* orthorhombic BNa2O3Rb (#59): r2SCAN meta-GGA mean atomic volume 19 Å³/atom
* CrPS4 (C2/m): r2SCAN+rVV10 mean atomic volume 20 Å³/atom [measured: CrPS4 (C2): volume 20.16 Å³/atom (diffraction)]
* rhombohedral Ag3AsSe3 (#161): r2SCAN+rVV10 mean atomic volume 23 Å³/atom [measured: volume 23.06 Å³/atom (diffraction)]
* CsGaS2-mC16 (C2/c): r2SCAN+rVV10 mean atomic volume 30 Å³/atom [measured: volume 30.83 Å³/atom (diffraction)]
* orthorhombic CsNaPtSb2 (#63): r2SCAN+rVV10 mean atomic volume 31 Å³/atom
* orthorhombic AlLuSe3 (#62): r2SCAN+rVV10 mean atomic volume 26 Å³/atom
* hexagonal AlLuZn (#187): r2SCAN meta-GGA mean atomic volume 19 Å³/atom
* rhombohedral Ca2Mn2Ni15 (#166): r2SCAN meta-GGA mean atomic volume 13 Å³/atom